DFT results

According to GLLB-SC, K3RbGe2As4 in Cm (-2% uniaxial strain along [100]) has a calculated band gap of 2.1 eV. In experiments on unstrained BeO (wurtzite, P63mc), the band gap is 10.6 eV. At the GGA-PBEsol level, BeO in P42/mnm, No. 136 (uniaxial strain ε = +1.5% along [100]) shows a calculated band gap of 7.0 eV.